Computed values

| Formula | Space group | Method | Volume [Å³ per atom] | experiment |
|---|---|---|---|---|
| cubic Hf3N4 | I-43d | SCAN | 10.6 | volume = 10.75 Å³/atom (diffraction) |
| Heusler Rh2CuSn | - | PET-OMat (a learned potential that was trained on PBE), at its own relaxed structure and not DFT's | 15.0 | volume = 14.51 Å³/atom (diffraction) |
| monoclinic CuF2 | - | revPBE | 13.6 | volume = 11.57 Å³/atom (diffraction) |
| KCu3S2 | #12 | DFT-r2SCAN | 17.8 | volume = 18.23 Å³/atom (diffraction) |